Calculated properties

TASK run on O2Si (space group I41/amd), same cell size and shape as GeO2 finished: computed lowest direct bandgap = 6.391 eV; vs expt.: unstrained O2Si (P42/mnm): optical gap 8.75 eV (single crystal, 290 K, optical absorption threshold)
HSE run on Cd3Sn (space group P4/mmm), on the lattice of In3Sn (remark: doubtful) finished: mean density of states in a window of roughly ±0.2 eV centred on EF = 0.492 states/eV per atom, mean carrier speed at the Fermi energy = 10.72 10⁵ m/s
r²SCAN run on Gd2InOSc (space group P4/mmm) (remark: not the ground state) finished: V/N = 21.3 Å³/atom
GGA-PBEsol run on MgLuYAl (space group F-43m) finished: computed electronic band gap = 0.00 eV
DD-r²SCANH+SOC run on HgMg6S6Se (space group R3m) finished: computed electronic band gap = 2.99 eV
GGA-PBEsol run on ordered Hf0.5Zr0.25Ti0.25O2 (space group Cmm2), (001) biaxial strain, ε = +1.2% (remark: without LO-TO splitting) finished: top zone-centre optical mode = 765 cm⁻¹
HSE run on Ru3Ni2 (space group Cmmm) finished: min. optical phonon freq. at Γ (imag. as negative) = 72.93 cm⁻¹
BLYP run on CuGa3P2Te2 (space group P-4m2) (remark: doubtful: it includes the strain energy of another functional's geometry) finished: heat of formation = -0.31 eV per atom
LDA run on Mn4GaAl (space group Cmmm) (remark: doubtful: it includes the strain energy of another functional's geometry) finished: heat of formation = -0.24 eV per atom
optB88-vdW run on AlV (space group Cmmm) finished: mean density of states in a window of roughly ±0.4 eV centred on EF = 0.742 states/eV per atom
r²SCAN run on Ta5V3 (space group P4/mmm) finished: V/N = 16.3 Å³/atom
r²SCAN+rVV10 run on V (space group Im-3m), -1.5% uniaxial strain along [111] finished: c-axis resistivity–mean free path product = 3.555 10⁻¹⁶ Ω m², strain energy per atom = 0.581 meV per atom, uniaxial normal stress (compression negative) = -0.603 GPa